Computed values

HfZr3Ni2Ge2Si2 [Cm] was studied in r2SCAN, where its length of lattice vector a equals 9.836 angstrom, its b equals 3.900 angstrom, its lattice parameter c equals 9.593 angstrom, its D_calc equals 7.885 g/cc, its nearest-neighbor distance averaged over all atoms equals 2.489 angstrom and its conventional-cell β equals 118.1 °.
orthorhombic Mo2VReTe8 [Imm2] (biaxial ε_∥ = +2%, (010) plane) was studied in r2SCAN+rVV10, where its length of lattice vector a equals 3.605 angstrom, its b equals 27.97 angstrom, its lattice parameter c equals 6.258 angstrom, its D_calc equals 7.630 g/cc, its nearest-neighbor distance averaged over all atoms equals 2.716 angstrom and its shortest bond length from Re to its first coordination sphere equals 2.699 angstrom.
When TiCr2 (C15, Fd-3m) at ambient pressure is measured, a = 6.932 Å. alpha-TiCr2 (12 GPa) was studied in r2SCAN, where its length of lattice vector a equals 6.694 angstrom, its D_calc equals 6.725 g/cc, its nearest-neighbor distance averaged over all atoms equals 2.503 angstrom, its shortest bond length from Ti to its first coordination sphere equals 2.775 angstrom, its distance from Ti to its farthest first-shell neighbor equals 2.899 angstrom and its change in cell volume equals -4.926 %.
Within r2SCAN+D3(BJ), trigonal TaW2SnS8 [P3m1] is found to have a length of lattice vector a of 3.306 angstrom, a lattice parameter c of 24.54 angstrom, a D_calc of 6.607 g/cc, a nearest-neighbor distance averaged over all atoms of 2.463 angstrom, a shortest bond length from Sn to its first coordination sphere of 2.513 angstrom and a distance from Sn to its farthest first-shell neighbor of 2.518 angstrom.
Within r2SCAN, orthorhombic Pb4Sn3S7 [Imm2] (uniaxial [100] strain of -4.5%) is found to have a length of lattice vector a of 3.987 angstrom, a b of 5.914 angstrom, a lattice parameter c of 30.05 angstrom, a D_calc of 6.605 g/cc, a nearest-neighbor distance averaged over all atoms of 2.898 angstrom and a shortest bond length from Pb to its first coordination sphere of 2.927 angstrom.
VPtGe [P21/m] was studied in r2SCAN, where its length of lattice vector a equals 3.999 angstrom, its b equals 3.424 angstrom, its lattice parameter c equals 6.445 angstrom, its D_calc equals 12.18 g/cc, its nearest-neighbor distance averaged over all atoms equals 2.548 angstrom and its conventional-cell β equals 100.0 °.
rhombohedral Co2Pd3Ni2 [R3m] was studied in PBEsol, where its length of lattice vector a equals 2.622 angstrom, its lattice parameter c equals 43.88 angstrom, its D_calc equals 10.57 g/cc and its nearest-neighbor distance averaged over all atoms equals 2.522 angstrom.
Within r2SCAN, tetragonal Hf3FeRh2 [P4/mmm] (biaxial ε_∥ = +2.4%, (001) plane) is found to have a length of lattice vector a of 3.294 angstrom, a lattice parameter c of 9.386 angstrom, a D_calc of 13.00 g/cc, a nearest-neighbor distance averaged over all atoms of 2.783 angstrom, a shortest bond length from Rh to its first coordination sphere of 2.794 angstrom and a distance from Rh to its farthest first-shell neighbor of 3.294 angstrom.
As measured, C4H21NO6 (P21/m) has a = 7.735, b = 8.094, c = 8.698 Å (single crystal, 100 K, single-crystal X-ray diffraction, on the paper's own axes). monoclinic C4H21NO6 [P21/m] (1 GPa) was studied in r2SCAN+D3(BJ) (remark: doubtful: two programs disagree under rVV10), where its length of lattice vector a equals 7.229 angstrom, its b equals 7.793 angstrom, its lattice parameter c equals 8.347 angstrom and its change in cell volume equals -5.638 %.
When CdGeAs2 (I-42d) at ambient pressure is measured, a = 5.93, c = 11.22 Å (experimental value quoted from earlier work). When CdGeAs2 (chalcopyrite, I-42d) at ambient pressure is measured, the density is 5.6 g/cm³ (298 K, crystalline). Within r2SCAN, chalcopyrite cadmium germanium diarsenide (2 GPa) is found to have a length of lattice vector a of 5.930 angstrom, a lattice parameter c of 11.17 angstrom, a D_calc of 5.662 g/cc, a nearest-neighbor distance averaged over all atoms of 2.473 angstrom, a shortest bond length from Ge to its first coordination sphere of 2.424 angstrom and a distance from Ge to its farthest first-shell neighbor of 2.424 angstrom.
Within r2SCAN, monoclinic Ni3Au2CuSn2 [Pm] (uniaxial [100] strain of +1.2%) is found to have a length of lattice vector a of 5.475 angstrom, a b of 4.412 angstrom, a lattice parameter c of 5.610 angstrom, a D_calc of 12.07 g/cc, a nearest-neighbor distance averaged over all atoms of 2.619 angstrom and a shortest bond length from Cu to its first coordination sphere of 2.605 angstrom.
orthorhombic Co3Zn2B2 [Cmmm] (NSP calculation) was studied in PBEsol, where its length of lattice vector a equals 2.941 angstrom, its b equals 16.54 angstrom, its lattice parameter c equals 2.742 angstrom, its D_calc equals 8.195 g/cc and its nearest-neighbor distance averaged over all atoms equals 2.088 angstrom.
In experiments on C10H8 (P21/c), a = 8.147, b = 6.003, c = 8.293 Å (single crystal, 295 K, synchrotron single-crystal X-ray diffraction, on the paper's own axes). naphthalene (C10H8) (1.5 GPa) was studied in HSE06+D3, where its length of lattice vector a equals 7.570 angstrom, its b equals 5.762 angstrom, its lattice parameter c equals 7.761 angstrom, its D_calc equals 1.374 g/cc, its nearest-neighbor distance averaged over all atoms equals 1.118 angstrom and its shortest bond length from H to its first coordination sphere equals 1.081 angstrom.
monoclinic PbHgTe2 [C2/m] was studied in r2SCAN, where its length of lattice vector a equals 7.658 angstrom, its b equals 13.58 angstrom, its lattice parameter c equals 7.673 angstrom, its D_calc equals 8.700 g/cc, its nearest-neighbor distance averaged over all atoms equals 3.045 angstrom and its conventional-cell β equals 107.9 °.
Within r2SCAN, orthorhombic Mn5Fe [Cmmm] (remark: doubtful: two programs disagree under PBEsol) is found to have a length of lattice vector a of 3.887 angstrom and a b of 11.74 angstrom.
As measured, KCN (Fm-3m) at ambient pressure has a density of 1520 kg/m³ (289 K). Within PBEsol, monoclinic KCN (potassium cyanide) [Cc] (0.5 GPa) is found to have a length of lattice vector a of 7.266 angstrom, a b of 4.447 angstrom, a lattice parameter c of 8.506 angstrom, a D_calc of 1.666 g/cc and a nearest-neighbor distance averaged over all atoms of 1.716 angstrom.